Volume: theory against experiment

InPS4 (I-4). Experiment gives 23.87 Å³/atom (diffraction). Calculations give 25.42 Å³/atom with HSE06, 24.11 Å³/atom with optB86b-vdW, 23.97 Å³/atom with PET-OMAD-S (machine-learned potential), 22.58 Å³/atom with LDA, 23.83 Å³/atom with PBEsol, 22.89 Å³/atom with revPBE+D3, 26.07 Å³/atom with PBE and 25.29 Å³/atom with PBE0.

hexagonal Gd2O2S. Experiment gives 17.12 Å³/atom (diffraction) and 17.15 Å³/atom (293 K, diffraction). Calculations give 17.37 Å³/atom with SevenNet-l3i5 (machine-learned potential), 16.65 Å³/atom with PBEsol, 17.15 Å³/atom with HSE06, 17.16 Å³/atom with r²SCAN, 17.34 Å³/atom with PBE, 17.09 Å³/atom with HISS, 16.98 Å³/atom with r2SCAN+rVV10 and 17.32 Å³/atom with MACE-MPA-0 (machine-learned potential).

C6H10O2S (Pnma). Measurements give 9.68 Å³/atom (291 K, diffraction). Calculations give 8.8 Å³/atom with r2SCAN+rVV10.

low-temperature monoclinic BaBiO3 (P21/c). Measurements give 16.36 Å³/atom (diffraction). Calculations give 16.43 Å³/atom with HSE06, 16.39 Å³/atom with PBEsol, 16.43 Å³/atom with PET-OMAD-S (machine-learned potential), 16.57 Å³/atom with r²SCAN, 17.19 Å³/atom with MACE-MPA-0 (machine-learned potential) and 16.57 Å³/atom with r2SCAN+U.

U(PO4)(OH) (Cmce). Experiment gives 12.10 Å³/atom (293 K, diffraction). Calculations give 12.47 Å³/atom with r2SCAN+U.

NaIO2F2 (Cmcm). In the lab it is 15.43 Å³/atom (293 K, diffraction). Calculations give 15.55 Å³/atom with PBEsol, 16.72 Å³/atom with PBE, 15.49 Å³/atom with PET-MAD-S 1.6 (machine-learned potential), 16.34 Å³/atom with SevenNet-0 (machine-learned potential), 15.53 Å³/atom with r²SCAN, 16.2 Å³/atom with vdW-DF2 and 15.1 Å³/atom with r2SCAN+rVV10.

K3Zn(NO3)Cl4 (Pnma). Experiment gives 22.64 Å³/atom (293 K, diffraction). Calculations give 22.37 Å³/atom with r²SCAN and 21.45 Å³/atom with r2SCAN+rVV10.

Sc2Te3 (Fddd). Measurements give 29.41 Å³/atom (298 K, diffraction). Calculations give 32.84 Å³/atom with vdW-DF2, 32.17 Å³/atom with GAM, 30.77 Å³/atom with MACE-MPA-0 (machine-learned potential), 28.46 Å³/atom with PBEsol, 30.12 Å³/atom with HSE06, 30.36 Å³/atom with r²SCAN, 28.54 Å³/atom with PET-OMAD-S (machine-learned potential) and 29.7 Å³/atom with r2SCAN+rVV10.